Simulation summary

Q: What does r2SCAN give for Zr2Cr4Si5 in #72?
A: The average volume per atom is 14.1 Å^3/atom.
Measurements on it find a volume of 13.99 Å³/atom (diffraction).

Q: What does r2SCAN give for Rb4TiO4 in #2?
A: The average volume per atom is 21.4 Å^3/atom.

Q: What does HSE06 give for AgZn2InTe4 in #82?
A: The average volume per atom is 31.4 Å^3/atom.

Task: estimate the r2SCAN result for H-type La2Si2O7.
Answer: average volume per atom 13.2 Å^3/atom
When it is measured, the volume is 13.17 Å³/atom (diffraction).

Task: estimate the r2SCAN result for PaZrTc2 in #225.
Answer: average volume per atom 18.9 Å^3/atom

Task: estimate the r2SCAN result for Li2Pd2Ge in #166.
Answer: average volume per atom 13.8 Å^3/atom

Q: What does HSE06 give for Li2Ti4O9 in C2/m?
A: The average volume per atom is 12.4 Å^3/atom.

Task: estimate the HSE06 result for Hf2ZrN4 in #62.
Answer: average volume per atom 12.2 Å^3/atom

Q: What does r2SCANh give for CuScS2 in #156?
A: The average volume per atom is 18.2 Å^3/atom.
In experiments on it, the volume is 18.40 Å³/atom (diffraction).

Q: What does r2SCAN give for La2Sn2O7 in #14?
A: The average volume per atom is 15.1 Å^3/atom.

Task: estimate the r2SCAN result for Sc8As4S3 in #166.
Answer: average volume per atom 20.1 Å^3/atom

Task: estimate the r2SCAN result for YHf3Ir2 in #42.
Answer: average volume per atom 20.8 Å^3/atom

Q: What does r2SCAN+rVV10 give for Y5Si2Bi2 in #64?
A: The average volume per atom is 26.6 Å^3/atom.

Task: estimate the r2SCAN result for Ta5Mo3 in #123.
Answer: average volume per atom 16.9 Å^3/atom

Q: What does r2SCAN give for TlSbO4 in #14?
A: The average volume per atom is 12.9 Å^3/atom.

Q: What does r2SCAN give for Li2HgSiTe4 in #121?
A: The average volume per atom is 30.6 Å^3/atom.

Q: What does r2SCAN give for Ti3MnCo4 in #166?
A: The average volume per atom is 12.9 Å^3/atom.

Task: estimate the r2SCAN+rVV10 result for CsHgI3 in #51.
Answer: average volume per atom 44.0 Å^3/atom

Task: estimate the r2SCAN+rVV10 result for MgPtGa4 in I4/mcm.
Answer: average volume per atom 17.4 Å^3/atom

Task: estimate the r2SCAN+rVV10 result for thortveitite-type Sc2Ge2O7.
Answer: average volume per atom 12.4 Å^3/atom

Q: What does PBEsol give for Ti4Zn3Al in #47?
A: The average volume per atom is 15.0 Å^3/atom.

Q: What does vdW-DF3-opt2 give for rucklidgeite (PbBi2Te4)?
A: The average volume per atom is 34.4 Å^3/atom.

Task: estimate the r2SCAN result for Sc3Fe2Si3 in Cmcm.
Answer: average volume per atom 16.0 Å^3/atom

Task: estimate the r2SCAN result for orthorhombic LaRhO3.
Answer: average volume per atom 12.5 Å^3/atom
Experimentally, it has a volume of 12.43 Å³/atom (294 K, diffraction).